Q: What does MACE-MPA-0 (machine-learned potential) give for Nb2HfN in P4/nmm, no. 129?
A: The K0 is 212 GPa.

Q: What does DFT-r2SCAN give for Ba2Au in P-3m1 (+1.5% shear strain between [11-20] and [0001])?
A: The lowest ω_opt(Γ) (< 0 if imaginary) is 57.45 cm-1.

Task: estimate the HSEsol result for GaTiZr4 in P4/mmm, no. 123.
Answer: density of states within about 0.2 eV of the Fermi energy 0.840 states/eV per atom

Task: estimate the DFT-PBEsol result for PdTa in P4/nmm, no. 129.
Answer: electron-phonon resistivity at 300 K 16 μΩ cm

Task: estimate the rMS-RPBEl result for TiZrSr2O6 in C2/m, no. 12 (-1.6% equibiaxial strain in (001)).
Answer: strain energy 6.709 meV atom⁻¹ and half-trace of the in-plane stress tensor (compression negative) -4.820 GPa

Q: What does MACE-MPA-0 (machine-learned potential) give for ordered Cs0.5Li0.5Cl in P4/nmm, no. 129?
A: The formation enthalpy is -2.0 eV per atom.

Q: What does DD-RSH-CAM give for Al3InSb2P2 in P3m1, no. 156 (+1% strain applied along the [1-100] axis)?
A: The theoretical Eg (direct) is 0.716 eV.

Task: estimate the TM result for ordered Zn0.25Cd0.75Te in P3m1, no. 156.
Answer: CBM effective mass 0.10 m₀

Q: What does DFT-r2SCAN give for ordered AlP0.5As0.5 in P-4m2, no. 115 (-3% biaxial strain in (110), no Poisson relaxation)?
A: The ⟨dNN⟩ is 2.358 angstrom, the shortest Al–X distance (X in the first shell) is 2.338 angstrom and the distance from Al to its farthest first-shell neighbor is 2.393 angstrom.

Q: What does DFT-r2SCAN give for Zr3PdAu5Al3 in Imm2?
A: The density of states within about 0.4 eV of the Fermi energy is 0.302 states/eV per atom.

Task: estimate the DFT-HSE06 result for BaSrCa2As2O in I4mm.
Answer: formation enthalpy -1.8 eV per atom

Q: What does mBEEF give for Cd5MgS4TeSe in Cm, no. 8?
A: The CBM effective mass is 0.18 m₀.

Task: estimate the DFT-r2SCAN result for Al2Pt5Y in I4/mmm, no. 139.
Answer: volume per atom 16 Å3/atom

Q: What does DFT-r2SCAN give for InAl3P2As2 in P-4m2 (-1% uniaxial strain along [110])?
A: The volume per atom is 23 Å3/atom.

Q: What does DFT (LDA) give for InTi2 in P63/mmc, no. 194 (remark: without LO-TO splitting)?
A: The highest optical phonon frequency at Γ is 280 cm-1.

Q: What does DFT-r2SCAN give for AlYLaIn in F-43m, no. 216?
A: The theoretical density is 5.643 g/cm^3, the ⟨dNN⟩ is 3.281 angstrom, the a is 7.577 angstrom and the mean In-site bond distance (CN = 8) is 3.281 angstrom.

Task: estimate the mBEEF result for AgAuPdLa in R3m, no. 160.
Answer: density of states within about 0.2 eV of the Fermi energy 0.380 states/eV per atom and avg. Fermi velocity vF 5.613 10⁵ m/s

Task: estimate the MACE-MPA-0 (machine-learned potential) result for AlCdCuS3 in Cm, no. 8 (+2% equibiaxial strain in (001)).
Answer: lowest ω_opt(Γ) (< 0 if imaginary) 60.51 cm-1

Task: estimate the r²SCAN+SOC result for Ga2TiHfSb2 in Imma, no. 74.
Answer: formation enthalpy -0.3 eV per atom

Task: estimate the AM05+U result for GeCu2O4 in Fddd (+2% biaxial strain in the (110) plane).
Answer: largest atomic spin magnetic moment 0.648 μ_B
As measured, unstrained GeCu2O4 (I41/amd) has an ordered moment of 0.89 μB (for Cu, 2 K, neutron powder diffraction).

Task: estimate the rigid-ion Morse (force field) result for Sn3Ba2O8 in C2/m, no. 12.
Answer: volume per atom 16 Å3/atom

Task: estimate the r²SCAN+SOC result for TiZrSi in I4/mmm, no. 139.
Answer: volume per atom 18 Å3/atom

Q: What does DFT-HSE06 give for Mo2W2TiC5 in P3m1, no. 156?
A: The density of states within about 0.2 eV of the Fermi energy is 0.240 states/eV per atom, the spin polarisation in the vicinity of the Fermi level is 26.27 % and the largest atomic spin magnetic moment is 0.354 μ_B.

Task: estimate the DFT-HSE06 result for Sn2Ca3SrO8 in Pm, no. 6.
Answer: K0 127 GPa